Compound  Space group  Case  Method  Remark  Result  expt.
Li15MnO7N  Pm  -  a learned potential, harmonic, on a structure that the potential relaxed and DFT didn't  -  minimum optical mode frequency at Γ from a machine-learning force field (MLFF, imaginary modes negative) 79 cm⁻¹; highest zone-centre mode wavenumber from an ML force field neglecting LO/TO splitting 703 cm⁻¹; lowest phonon frequency at cell-doubling wavevectors from a machine-learning potential (negative if imaginary) -35 cm⁻¹; most negative phonon frequency (MLIP, 0 if no imaginary modes) -35 cm⁻¹; maximum phonon frequency (machine-learning potential) 735 cm⁻¹  -
LiAc2AgO4  P4/mmm  (110) slab  r2SCAN meta-GGA  -  specific surface energy 0.6 J m⁻²  -
InSbTe3  Pnma  -  r2SCAN+rVV10  -  density 6.16 g/cm3; ΔE vs. competing phases 35 meV atom⁻¹; cohesive energy (E_coh) 2.83 eV/atom  -
MgCd3O4  Pmn21  -  the study of doping limits (r2SCAN, against HSE06's band edges)  -  p-type pinning energy relative to the VBM 0.49 eV; n-type doping limit (E_CBM − E_F) -2.09 eV  -
InNHF  Pmn21  (120) slab  r2SCAN+rVV10  a learned potential puts a cut that couldn't be used 0.19 J/m² lower  ionization potential (semilocal DFT) 6.51 eV; χ (semilocal DFT) 5.00 eV  -
Y5NiBi2  Pnma  (101) slab, no spin  DFT (PBEsol)  -  specific surface energy 1.0 J m⁻²  -
KLu2CuS4  Cmcm  -  r2SCAN meta-GGA  -  magnetization M 0.0 μB/atom  -
Bi3InSe6  R3m  -  HSE06+D3  -  calculated smallest direct gap 0.77 eV; calculated band gap including spin-orbit coupling 0.07 eV; density 7.63 g/cm3; ΔE vs. competing phases 2 meV atom⁻¹  Bi1.5In0.5Se3 (alloy, R-3m): band gap = 0.6 eV (film, optical)
Ni2Ge  P4/nmm  -  revTPSS  -  ΔH_f -0.3 eV/atom  Ni2Ge (Pnma): formation enthalpy = -111 kJ/mol
Ba2Sr6YbS9  P-31m  -  r2SCAN+rVV10  -  K_0 53 GPa  -
Bi16O7SF32  P1  (010) slab  r2SCAN+rVV10  -  specific surface energy 0.5 J m⁻²  -
CaGaAlSi  Cmcm  -  r2SCAN meta-GGA  -  volume 20 Å3/atom  -
Ni2W3O8  P63mc  -  r2SCAN+U  -  ΔH_f -1.7 eV/atom  -
Zr3N4  Fd-3m  -  r2SCAN meta-GGA  -  optical dielectric constant 8.93; lowest zone-centre optical mode frequency 78 cm⁻¹; frequency of the highest optical mode at the Γ point (LO–TO splitting included) 784 cm⁻¹  -
Tl2CaTe2  R-3m  -  HSE06 hybrid DFT  -  calculated smallest direct gap 1.66 eV; calculated band gap including spin-orbit coupling 0.85 eV  -
Cs3Sn2Cl7  I4/mmm  -  HSE06 hybrid DFT  -  calculated smallest direct gap 1.76 eV  -
MnCu3  Pm-3m  (221) slab  r2SCAN meta-GGA  -  specific surface energy 1.6 J m⁻²  -
HfW7  C2/m  (021) slab  r2SCAN meta-GGA  -  work function Φ 4.4 eV  -
Ca6Bi2S9  C2/c  neutral V_S center  r2SCAN+rVV10  -  total magnetic moment change ΔM upon vacancy formation 0.00 μB  -
Pd8Ge  I4/mmm  (301) surface  r2SCAN meta-GGA  -  specific surface energy 1.4 J m⁻²  -
MgHg2Te3  Cc  -  a search for surface states (r2SCAN+rVV10)  may differ on a face or cut of like energy  calculated intrusion of empty surface bands into the bulk gap 0.00 eV; calculated extension of filled surface states into the gap from the valence band edge 0.00 eV; calculated energy range of the band gap covered by surface states 0.00 eV  -
Hf2CBi2  R-3m  -  r2SCAN+rVV10  -  volume 22 Å3/atom  -
AcSc11Te12  P-31m  no spin  r2SCAN+rVV10  -  density 5.86 g/cm3; cohesive energy (E_coh) 4.67 eV/atom; DOS at E_F 0.749 per eV per atom  -
BiInSn6Te8  R3m  -  r2SCAN meta-GGA  -  magnetization M 0.0 μB/atom  -